DFT results

With hybrid DFT (HSE06), we obtain for MoSe3 (Imma) a volume of 22 Å³ per atom.
Calculations on InGa$_{4}$PSb$_{4}$ (R3m) with PET-OMat-S (machine-learned potential) yield a volume of 29 Å³ per atom.
Calculations on KLa2NbO6 (C2/m) with DFT (PBEsol) yield a volume of 15 Å³ per atom.
With DFT (PBEsol), we obtain for Ir2PtNiAl2 (P4mm) a volume of 13 Å³ per atom.
Calculations on BaMnGa$_{2}$Ge (P4/mmm) with DFT (r2SCAN) yield a volume of 21 Å³ per atom.
In experiments on Si (Fd-3m) at ambient pressure, the volume is 20.02 Å³/atom (diffraction). Calculations on bct Si (I4/mmm) (at 4 GPa) with DFT (r2SCAN) yield a volume of 20 Å³ per atom.
With r²SCAN+SOC, we obtain for BaAg3In (I4mm) a volume of 26 Å³ per atom.
With r²SCAN+rVV10, we obtain for InGa$_{4}$P$_{3}$As$_{2}$ (R3m) (+0.5% uniaxial strain along [11-20]) a volume of 22 Å³ per atom.
Calculations on La$_{3}$As$_{2}$P (P$\bar{3}$m1) with MACE-MPA-0 (machine-learned potential) yield a volume of 29 Å³ per atom.
Calculations on ordered Cd$_{0.25}$Zn$_{0.75}$S (Amm2) (-1.6% biaxial strain in the (001) plane) with DFT (PBEsol) yield a volume of 20 Å³ per atom.
Measurements on BiVO4 (Pbcn) find a volume of 13.51 Å³/atom (diffraction). Calculations on pucherite (bismuth vanadate) with PET-OMat-S (machine-learned potential) yield a volume of 14 Å³ per atom.
With PET-OMat-S (machine-learned potential), we obtain for HfV$_{3}$B$_{8}$ (P6/mmm) a volume of 8 Å³ per atom.
Calculations on ordered GaP$_{0.5}$As$_{0.5}$ (P3m1) (+0.5% biaxial strain in the (0001) plane) with vdW-DF2 yield a volume of 25 Å³ per atom.
Calculations on TiWVC$_{3}$ (P3m1) (-1% biaxial strain in the (10-10) plane) with PET-OMAD-S (machine-learned potential) yield a volume of 10 Å³ per atom.
Calculations on GeSi$_{5}$ (Imm2) (at 2 GPa) with PET-OMAD-S (machine-learned potential) yield a volume of 20 Å³ per atom.
Calculations on Ru$_{3}$Rh$_{2}$Al$_{5}$ (P2/m) with MACE-MPA-0 (machine-learned potential) yield a volume of 14 Å³ per atom.
Calculations on TiIrRhSn (I$\bar{4}$m2) with hybrid DFT (HSE06) yield a volume of 15 Å³ per atom.
With DFT-LDA, we obtain for ScGaN2 (Pmn21) a volume of 12 Å³ per atom.
Calculations on BaMoPO6 (P312) with PBEsol+U (remark: not the ground state) yield a volume of 14 Å³ per atom.
Calculations on LaCuSnS$_{3}$ (P2$_{1}$/m) (-2% biaxial strain in the (001) plane) with DFT (r2SCAN) (remark: doubtful: it relaxed to a cell whose proportions differ from the given one's by over 8%) yield a volume of 24 Å³ per atom.
Calculations on Cu$_{2}$Ga$_{2}$Se$_{3}$S (C2) with MS-B86bl yield a volume of 21 Å³ per atom.
With EAM (force field), we obtain for WMo$_{2}$Pt (P4/mmm) a volume of 17 Å³ per atom.
Experiment gives HfGeO4 (I41/a) a volume of 10.34 Å³/atom (diffraction). Calculations on hafnium germanate (Pmmm) with DFT-LDA yield a volume of 11 Å³ per atom.
In experiments on TaO (Fm-3m), the volume is 10.50 Å³/atom (diffraction). Calculations on tantalum monoxide (R$\bar{3}$m) with PET-MAD-S 1.6 (machine-learned potential) yield a volume of 11 Å³ per atom.